crystal; symmetry; system; functional; result; expt.
LaNi2Ir3; P6/mmm, #191; -; r2SCAN meta-GGA; average volume per atom 16 Å³/atom; -
Hf2Zr4Fe9Co3; P-3m1, #164; -; r2SCAN meta-GGA; average volume per atom 15 Å³/atom; -
Zn19Hf20N40; Cm, #8; -; r2SCAN meta-GGA; "density 9.25 g/cc; decomposition energy ΔEd (compound minus competing phases) 53 meV atom⁻¹; atomization energy per atom 5.52 eV per atom"; -
HfNi12Zn3(111) surface; Im-3m, #229; -; r2SCAN meta-GGA; r2SCAN energy change on adsorption of N2 without dissociation -0.87 eV; -
Li4Ca3Ge2N6; C2/m, #12; -; r2SCAN meta-GGA; average volume per atom 12 Å³/atom; -
NaRhS2; R-3m, #166; -; r2SCAN meta-GGA; "density 4.47 g/cc; decomposition energy ΔEd (compound minus competing phases) 10 meV atom⁻¹; atomization energy per atom 4.04 eV per atom"; -
GeSbTe3; R-3m, #166; spin polarization neglected; r2SCAN+rVV10; average volume per atom 30 Å³/atom; -
grossular garnet Ca3Al2Si3O12; -; -; r2SCAN+U, at the ground state's structure; estimated E_CBM − E_5d for Eu²⁺ 0.84 eV; -
CuSe; P63mc; compare: structure; DFT-LDA; "V0 (LDA) 18.93 Å³/atom; formation energy in the local density approximation -0.089 eV per atom"; CuSe (P63/mmc): volume 19.31 Å³/atom (diffraction), formation enthalpy -39.6 kJ/mol (at 298 K, by calorimetry)
K2Ca7; P-3m1, #164; -; r2SCAN+rVV10; average volume per atom 47 Å³/atom; -
CaLaAl2O5F; Cmc21, #36; -; r2SCAN meta-GGA; "density 5.12 g/cc; atomization energy per atom 6.37 eV per atom"; -
VFePt2; P4/mmm; -; r2SCAN meta-GGA; average volume per atom 14 Å³/atom; -
CuGaBPO6(010) surface; Cc, #9; -; r2SCAN meta-GGA; ionization energy 5.4 eV; -
Li4Ca3Si2N6; C2/m, #12; -; r2SCAN+rVV10; bulk modulus B0 105 GPa; -
Hf2In(10-10) surface; P63/mmc, #194; -; r2SCAN meta-GGA; surface formation energy 1.6 J/m^2; -
LiZn3InS5; P1; -; r2SCAN+rVV10; "elastic shear modulus 27 GPa; Young's modulus E 70 GPa"; -